Simulation summary

According to vdW-DF2, trigonal PtSe$_2$ (space group P$\bar{3}$m1) has a volume of 24.7 Å³ per atom. Experimentally, it has a volume of 20.18 Å³/atom (diffraction).

At the r²SCAN0 level, Hf$_2$InC MAX phase shows a volume of 17.5 Å³ per atom.

According to LAK, orthorhombic CsDyZnTe$_3$ (space group Cmcm) has a volume of 38.1 Å³ per atom. Experimentally, it has a volume of 35.46 Å³/atom (153 K, diffraction).

At the HSE06 hybrid DFT level, K2Sn2S5 (space group C2/c) shows a volume of 26.9 Å³ per atom.

According to PBE+D3, KCl has a volume of 30.7 Å³ per atom. Experiment gives KCl (Fm-3m) a volume of 30.94 Å³/atom (diffraction).

At the DFT (PBE) level, monoclinic Zn$_2$P$_2$S$_6$ (space group C2/m) shows a volume of 23.4 Å³ per atom.

At the SCAN level, CsYTe3O8 (space group R-3) shows a volume of 17.3 Å³ per atom. In the lab, it shows a volume of 17.48 Å³/atom (298 K, diffraction).

At the r²SCAN+rVV10 level, C15 ScAl2 (space group Fd-3m) shows a volume of 17.9 Å³ per atom.

At the r2SCAN meta-GGA level, cubic perovskite BaIrO$_3$ shows a volume of 13.1 Å³ per atom. Experimentally, it has a volume of 13.79 Å³/atom (diffraction).

According to HSE06+D3, ErPO4 (space group I41/amd) has a volume of 11.4 Å³ per atom. In the lab, it shows a volume of 11.73 Å³/atom (diffraction).

According to LAK, ZrNiSn half-Heusler has a volume of 20.0 Å³ per atom. In experiments on ZrNiSn (F-43m), the volume is 19.04 Å³/atom (diffraction).

At the SCAN level, celestine (SrSO$_4$) shows a volume of 12.6 Å³ per atom. In the lab, it shows a volume of 12.79 Å³/atom (diffraction).

According to r2SCAN meta-GGA, orthorhombic Ba$_2$YInSe$_5$ (space group Cmc2$_1$) has a volume of 30.4 Å³ per atom. As measured, Ba2YInSe5 (Cmc21) has a volume of 29.37 Å³/atom (153 K, diffraction).

According to vdW-DF-cx, orthorhombic GeS (space group Pnma) has a volume of 20.0 Å³ per atom. Experimentally, it has a volume of 20.48 Å³/atom (diffraction).

According to DFT (PBEsol), triclinic NbI$_5$ (space group P$\bar{1}$) has a volume of 37.2 Å³ per atom. Measurements on it find a volume of 37.95 Å³/atom (diffraction).

According to BEEF-vdW, CsCl-type ErAu has a volume of 23.1 Å³ per atom. When it is measured, the volume is 22.08 Å³/atom (diffraction).

According to PBE0, thortveitite-type Mn$_2$P$_2$O$_7$ (space group C2/m) has a volume of 11.6 Å³ per atom. When it is measured, the volume is 11.45 Å³/atom (diffraction).

At the revPBE level, zinc-blende ZnS (space group F$\bar{4}$3m) shows a volume of 20.7 Å³ per atom. Experiment gives it a volume of 19.09 Å³/atom (diffraction).

According to r2SCAN meta-GGA, gamma-CsPbI$_3$ (space group Pnma) has a volume of 48.9 Å³ per atom. As measured, it has a volume of 44.39 Å³/atom (293 K, diffraction).

According to r²SCAN+rVV10, La$_2$Zr$_2$O$_7$ pyrochlore has a volume of 14.3 Å³ per atom. Experimentally, La2Zr2O7 (Fd-3m) has a volume of 14.35 Å³/atom (diffraction).

At the r²SCAN+D4 level, Cd4P2I3 (space group Pbca) shows a volume of 29.0 Å³ per atom. When it is measured, the volume is 28.83 Å³/atom (diffraction).

At the HSEsol level, Bi2ZnB2O7 (space group Pba2) shows a volume of 11.9 Å³ per atom. As measured, it has a volume of 12.13 Å³/atom (293 K, diffraction).

At the r²SCANh level, orthorhombic Ba$_3$GeS$_5$ (space group Pnma) shows a volume of 27.9 Å³ per atom. Experimentally, it has a volume of 27.49 Å³/atom (296 K, diffraction).

At the SCAN level, skutterudite IrAs$_3$ shows a volume of 19.0 Å³ per atom. When it is measured, the volume is 18.97 Å³/atom (diffraction).